When hexagonal MoSeTe in P63mc, hexagonal ((0001) in-plane biaxial strain of +1.6%) is calculated with PBE+D3(BJ), the lattice parameter a is 3.434 Å, the c-axis lattice parameter is 13.05 Å, the ρ is 7.535 g cm⁻³, the average nearest-neighbor distance ⟨dNN⟩ is 2.604 Å, the shortest bond length from Mo to its first coordination sphere is 2.549 Å and the d_max from Mo to its first coordination shell is 2.714 Å.
When orthorhombic Cs2HgGeCl6 in Amm2, orthorhombic is calculated with DFT-PBEsol, the lattice parameter a is 10.46 Å, the unit cell dimension b is 7.475 Å, the c-axis lattice parameter is 7.504 Å, the ρ is 4.254 g cm⁻³, the average nearest-neighbor distance ⟨dNN⟩ is 2.765 Å and the shortest bond length from Cl to its first coordination sphere is 2.393 Å.
When trigonal ordered ZrS0.25Se1.5Te0.25 in P3m1, trigonal is calculated with PBE+D3(BJ), the lattice parameter a is 3.732 Å, the c-axis lattice parameter is 24.36 Å, the ρ is 5.642 g cm⁻³, the average nearest-neighbor distance ⟨dNN⟩ is 2.679 Å, the shortest bond length from S to its first coordination sphere is 2.560 Å and the d_max from S to its first coordination shell is 2.560 Å.
We ran DFT-PBEsol on tetragonal intermetallic Ag2CuAl in P4/mmm, tetragonal (at 4 gigapascals) and found that its lattice parameter a is 3.958 Å, its c-axis lattice parameter is 3.681 Å, its ρ is 8.819 g cm⁻³, its average nearest-neighbor distance ⟨dNN⟩ is 2.703 Å, its shortest bond length from Al to its first coordination sphere is 2.703 Å and its d_max from Al to its first coordination shell is 2.799 Å.
When beta-SnF2 in P212121 is calculated with rev-vdW-DF2 (remark: doubtful), the lattice parameter a is 4.736 Å. When it is measured, a = 4.989, b = 5.139, c = 8.478 Å (diffraction, on the paper's own axes).
When rhombohedral ordered Ge0.75Si0.25 in R-3m, rhombohedral ((0001) in-plane biaxial strain of +0.5%) is calculated with DFT-PBE, the lattice parameter a is 4.037 Å, the c-axis lattice parameter is 39.25 Å, the ρ is 4.424 g cm⁻³, the average nearest-neighbor distance ⟨dNN⟩ is 2.444 Å, the shortest bond length from Si to its first coordination sphere is 2.365 Å and the d_max from Si to its first coordination shell is 2.458 Å.
We ran DFT-PBEsol on tetragonal La2NiSiS6 in P4/mmm, tetragonal (at 5 gigapascals) and found that its lattice parameter a is 4.465 Å, its c-axis lattice parameter is 8.888 Å, its ρ is 5.220 g cm⁻³, its average nearest-neighbor distance ⟨dNN⟩ is 2.394 Å, its shortest bond length from S to its first coordination sphere is 2.220 Å and its d_max from S to its first coordination shell is 2.232 Å.
We ran DFT-PBEsol on cubic CsSnI3 in Pm-3m, cubic ((111) in-plane biaxial strain of -0.8%) and found that its lattice parameter a is 6.147 Å, its ρ is 4.522 g cm⁻³, its average nearest-neighbor distance ⟨dNN⟩ is 3.323 Å, its shortest bond length from Cs to its first coordination sphere is 4.320 Å, its d_max from Cs to its first coordination shell is 4.373 Å and its lattice strain perpendicular to the (111) planes is 1.044 %. As measured, unstrained CsSnI3 (α, cubic perovskite, Pm-3m) has a = 6.219 Å (high-temperature phase, stable above 426 K).
We ran DFT-PBE on orthorhombic intermetallic MgLaCr5 in Pnma, orthorhombic and found that its lattice parameter a is 8.838 Å, its unit cell dimension b is 5.366 Å and its c-axis lattice parameter is 10.32 Å.
We ran DFT-PBEsol on cubic EuTiO3 and found that its lattice parameter a is 3.879 Å, its ρ is 7.053 g cm⁻³, its average nearest-neighbor distance ⟨dNN⟩ is 2.100 Å, its shortest bond length from Eu to its first coordination sphere is 2.743 Å and its d_max from Eu to its first coordination shell is 2.743 Å. As measured, it has a = 3.897 Å (perovskite type) and a density of 6.952 g/cm³ (perovskite type, X-ray cell volume).
We ran PBE+U on monoclinic sodium zirconium manganese fluoride (Na2Zr2MnF14) in C2/m, monoclinic and found that its lattice parameter a is 9.096 Å, its unit cell dimension b is 6.911 Å, its c-axis lattice parameter is 9.324 Å and its β angle of the conventional unit cell is 92.90 deg.
When monoclinic zirconium titanium tungsten silicide (ZrTiWSi6) in P2, monoclinic is calculated with DFT-r2SCAN, the lattice parameter a is 4.777 Å, the unit cell dimension b is 6.586 Å, the c-axis lattice parameter is 4.779 Å, the ρ is 6.228 g cm⁻³, the average nearest-neighbor distance ⟨dNN⟩ is 2.552 Å and the β angle of the conventional unit cell is 119.4 deg.
We ran DFT (LDA) on HfTi3O8 in C222 (-1.2% uniaxial strain along [010]) and found that its lattice parameter a is 5.378 Å, its unit cell dimension b is 9.637 Å, its c-axis lattice parameter is 5.385 Å, its ρ is 5.355 g cm⁻³, its average nearest-neighbor distance ⟨dNN⟩ is 1.925 Å and its shortest bond length from Ti to its first coordination sphere is 1.899 Å.
We ran r²SCAN+D3(BJ) on orthorhombic gold bismuth fluoride (AuBiF4) in Cmmm, orthorhombic and found that its lattice parameter a is 7.334 Å, its unit cell dimension b is 8.081 Å, its c-axis lattice parameter is 3.776 Å, its ρ is 7.152 g cm⁻³ and its average nearest-neighbor distance ⟨dNN⟩ is 2.284 Å.
We ran DFT-PBEsol on CdI2-type PdTe2 and found that its lattice parameter a is 4.035 Å, its c-axis lattice parameter is 5.087 Å, its ρ is 8.370 g cm⁻³, its average nearest-neighbor distance ⟨dNN⟩ is 2.697 Å, its shortest bond length from Pd to its first coordination sphere is 2.697 Å and its d_max from Pd to its first coordination shell is 2.697 Å. In the lab, it shows a = 4.037, c = 5.132 Å (merenskyite) and a density of 8.3 g/cm³ (Cd(OH)2 (C6) type, single crystal, X-ray density).
We ran DFT-PBE on orthorhombic ordered NbAs0.5P0.5 in Imm2, orthorhombic (-1% axial strain in the [100] direction) and found that its lattice parameter a is 3.352 Å, its unit cell dimension b is 3.446 Å, its c-axis lattice parameter is 11.63 Å, its ρ is 7.212 g cm⁻³, its average nearest-neighbor distance ⟨dNN⟩ is 2.562 Å and its shortest bond length from As to its first coordination sphere is 2.610 Å.